1. Cd₄TeSe₃ [P4̄3m, no. 215], Liᵢ: r²SCAN+rVV10 ΔV_rel(Li_i) 15.8 Å³, Li-induced change in net cell magnetic moment (one atom added) 0.00 Bohr magnetons
2. MgTiPt2 [P4/mmm]: r²SCAN+rVV10 V/N 15.3 A^3/atom
3. aragonite-type NdBO₃: DFT-r2SCAN electronic part of the relative permittivity at the r²SCAN level 3.56
4. Co₂HfGa [Fm3̄m, no. 225]: DFT-r2SCAN magnetization M 0.00 μ_B/atom [experiment: saturation moment per atom 0.15 μB]
5. (112̄1)-oriented Sc₂NbB₆ surface [P6/mmm, no. 191]: BEEF-vdW, on RPBE's structures BEEF-vdW oxygen adsorption energy E_ads -2.63 eV
6. (011)-oriented BaSr₇Mn₂Ti₆O₂₄ surface [Amm2, no. 38], on: cation: r²SCAN+U (remark: with the H2O split) E_ads (H₂O, metal/metalloid ion site) -1.25 eV, adsorption energy difference (H₂O minus NH₃) at a metal or metalloid cation site -0.18 eV
7. Sr7Nb6O21 [R-3], interstitial Cl: DFT-r2SCAN (remark: with one O atom pushed out of its site) ΔV_rel(Cl_i) 15.2 Å³
8. (001)-oriented Zr₄CuP surface [P4/mcc, no. 124]: DFT-r2SCAN workfunction 4.11 eV
9. Cs₂SrI₄ [I4/mmm, no. 139]: DFT-r2SCAN crystal density 3.62 g cm⁻³, decomposition energy (negative if stable) 36 meV atom⁻¹, cohesive energy of the solid 3.02 eV atom⁻¹
10. Ba₃CaZn₂ [P4mm, no. 99]: r²SCAN+rVV10 (remark: the magnetic order is undecided) site magnetic moment (max.) 0.05 Bohr magnetons, saturation magnetization 0.01 T, absolute spin polarisation at the Fermi level 10 %
11. Zr3AlN [Cmcm], (130) surface: DFT-r2SCAN (remark: on (130), next to Al and Zr) DFT-r2SCAN energy of side-by-side H₂ dissociation products -1.80 eV
12. (110)-oriented tetragonal Sr₂CaWO₆ surface: G0W0@r²SCAN, with the vacuum from r²SCAN (remark: from the mean of two faces 0.9 eV apart; about 1.1 eV more on a face of like energy; the crystal distorts in a learned potential) G0W0 ionization potential 6.70 eV, EA (G0W0) 1.60 eV
13. Sc2CoAgSn2 [P3m1], (10-12) surface: r²SCAN+rVV10 surface formation energy 1.29 J/m2
14. Li₅SnP₃ [C2/c, no. 15]: DFT-r2SCAN modulus of elasticity in shear 34 GPa, tensile modulus 81 GPa
15. GdIrIn [P6̄2m, no. 189]: r²SCAN+rVV10 crystal density 12.09 g cm⁻³, decomposition energy (negative if stable) -7 meV atom⁻¹, cohesive energy of the solid 5.60 eV atom⁻¹, DOS at the Fermi level 0.65 per eV per atom
16. (530)-oriented MgHg₄Te₅ surface [Cmc2₁, no. 36]: r²SCAN+rVV10 surface formation energy 0.26 J/m2
17. Mg₈Ga₁₆Si₈As₃₁P [Cm, no. 8]: r²SCANh V/N 22.9 A^3/atom
18. PbSe₃ [P2₁/m, no. 11]: DFT-HSE06 calculated min. direct gap 0.34 eV, calculated band gap in the presence of spin-orbit coupling 0.14 eV
19. Mn₇ZnN₂ [P4/mmm, no. 123]: optB86b-vdW crystal density 7.51 g cm⁻³, decomposition energy (negative if stable) 21 meV atom⁻¹, DOS at the Fermi level 0.83 per eV per atom
20. Ti2SnO6 [P42/mnm], element: O: DFT-r2SCAN O vacancy formation energy E_vac at the surface 1.73 eV
21. ZnInAsTe [R3m, no. 160]: DFT-r2SCAN crystal density 5.55 g cm⁻³, decomposition energy (negative if stable) 10 meV atom⁻¹, cohesive energy of the solid 2.72 eV atom⁻¹
22. Ca₂Bi₂O₅ [P1̄, no. 2]: DFT-r2SCAN high-frequency dielectric constant 4.44, lowest zone-center optical phonon frequency 39 cm⁻¹, highest zone-centre vibrational frequency including the LO shift 659 cm⁻¹
23. TiSnO4 [Cmmm], no spin: r²SCAN+U+rVV10 crystal density 5.70 g cm⁻³
24. TlSc3N2 [P63/mmc]: DFT-r2SCAN bulk modulus B_0 130 GPa